{"formula": "hexagonal Cu3Fe9C5", "sg": "P-62m", "xc": "PBE", "volume [Å³ per atom]": 9.3}
{"formula": "rhombohedral sodium bismuth sulfide", "sg": "R-3m", "experimental value": "NaBiS2 (alloy, Fm-3m): band gap 1.4 eV (nanostructure, optical absorption)", "xc": "PBE0@PBE", "calculated smallest direct gap [eV]": 2.863}